Calculated properties

At the DFT (PBE) level, the (11$\bar{2}$0) facet of ordered Ga$_{0.5}$Al$_{0.5}$P$_{0.5}$Sb$_{0.5}$ (R3m) (8.2 Å slab) (remark: doubtful: it includes the strain energy of another functional's geometry) shows an E$_{surf}$ of 0.53 J m-2. According to HSEsol, the (10$\bar{1}$0) facet of InN (6.1 Å slab) has a calculated direct band gap of 1.338 eV. Experiment gives bulk InN (wurtzite, P63mc) a band gap of 0.7 eV (298 K, approximate). At the SevenNet-l3i5 (machine-learned potential) level, ordered K$_{0.5}$Rb$_{1.5}$NiO$_{2}$ (Amm2) shows a volume of 22.9 A^3/atom. At the DFT-LDA level, the (111) surface of Ni (Fm-3m) (6.1 Å film) shows a calculated electronic band gap of 0.00 eV. When bulk Ni (Fm-3m) is measured, the band gap is 0 eV (a metal, no gap). At the DFT (PBEsol) level, Ag$_{Sr}$ in SrCdF$_{4}$ (R$\bar{3}$m) (substituted fraction x = 1/4) shows a total magnetic moment per cell of 1 Bohr magnetons and a maximum local spin moment of 0.506 Bohr magnetons. At the PET-OMAD-S (machine-learned potential) level, the (11-20) surface of CuGa2SiN4 (P-6m2) (6.4 Å film) shows an E$_{surf}$ of 1.83 J m-2. According to DFT (PBE), Be4Se3S (P-43m) has a density of 3.796 g/cm³, an average nearest-neighbor distance of 2.182 angstrom, a unit cell dimension a of 5.110 angstrom, an average nearest-neighbor distance around Se (CN = 4) of 2.234 angstrom and an average nearest-neighbor distance around S (CN = 4) of 2.150 angstrom. According to rev-vdW-DF2, B substituting for C (site 3 of 4) in Sn2Si3C4Ge (Cm) (1 in 12) has a DOS within ~0.4 eV of E$_{F}$ of 0.059 states/eV per atom. At the revPBE level, Li$_{i}^{0}$ in PbGeSi$_{14}$ (P$\bar{4}$2m) (cell size N$_{atoms}$ = 32) shows a calculated E$_{gap}$ (HOMO-LUMO) of 0.000 eV. At the r2SCAN+D3(BJ) level, Au$_{6}$InSn (P4/mmm) shows a calculated electronic band gap of 0.00 eV. At the DFT (PBE) level, MgHg$_{2}$S$_{2}$Se (P3m1) shows a unit cell dimension a of 4.253 angstrom, a lattice parameter c of 10.31 angstrom, a density of 5.849 g/cm³, an average nearest-neighbor distance of 2.550 angstrom and a smallest interatomic separation of 2.464 angstrom. According to DFT (PBE), v$_{Zr}^{0}$ in ordered Hf$_{0.5}$Zr$_{0.5}$N (I4$_{1}$/amd) (cell size N$_{atoms}$ = 32) has a DOS within ~0.4 eV of E$_{F}$ of 0.254 states/eV per atom. At the HSE06@PBE level, Cs$_{2}$RbI$_{3}$ (I4/mmm) shows a calculated electronic band gap of 4.86 eV. According to DFT (PBE), CrAlO2Cl2 (Pmm2) has a calculated electronic band gap of 1.27 eV. At the r2SCAN+D4 level, the (10$\bar{1}$0) facet of wurtzite MgTe (15.8 Å slab) shows an ionization potential of 6.06 eV. According to DFT (PBEsol), In$_{2}$GaP$_{3}$ (Cm) (remark: doubtful: it relaxed to a cell whose proportions differ from the given one's by over 8%) has a CBM effective mass of 0.07 m0. According to DFT (PBEsol), Sb$_{Si}$ in LaRu$_{3}$Si$_{2}$ (P6/mmm) (doped with 16.7% antimony) has a DOS within ~0.4 eV of E$_{F}$ of 0.736 states/eV per atom. According to PET-OMAD-S+D3(BJ) (machine-learned potential), a neutral Cu interstitial in Sb4SSeTe4 (P1) (30-atom cell, from the pure elements) has a formation energy E$_{f}$ of 0.78 eV. At the AM05 level, Al$_{Ge}$ (site 3 of 5) in ordered Si$_{0.5}$Ge$_{2.5}$N$_{4}$ (Pm) (substituted fraction x = 1/10) (remark: doubtful: the moment doesn't fit the electron count, so bands are partly filled on this k-mesh) shows a total magnetic moment per cell of 0.549 Bohr magnetons and a maximum local spin moment of 0.131 Bohr magnetons. At the DFT-LDA level, LiAg$_{2}$Al (Fm$\bar{3}$m) (remark: doubtful) shows a DOS within ~0.4 eV of E$_{F}$ of 0.291 states/eV per atom. At the DFT-LDA level, a sheet of 3R-MoS2 (R3m) (5 layers) (remark: doubtful) shows an ionization potential of 5.53 eV. Experiment gives MoS2 (2H monolayer, P63/mmc) an ionisation energy of 6.02 eV (monolayer, UPS). According to HSE06@PBE, the (001) surface of WSBr (F-43m) (15.1 Å film) has a calculated electronic band gap of 1.42 eV. At the HSE06 hybrid DFT level, v$_{Se}^{0}$ (site 1 of 4) in ordered W$_{0.75}$Mo$_{0.25}$Se$_{2}$ (Pmm2) (cell size N$_{atoms}$ = 24) shows a calculated maximum gap around the Fermi energy of 1.071 eV and a calculated E$_{gap}$ (HOMO-LUMO) of 1.071 eV. At the AM05 level, a neutral O vacancy (next to 2 Mg and 2 Si) in MgSiO3 (R32) (40-atom cell, from the pure elements) (remark: doubtful: it includes the strain energy of another functional's geometry) shows a formation energy E$_{f}$ of 6.25 eV.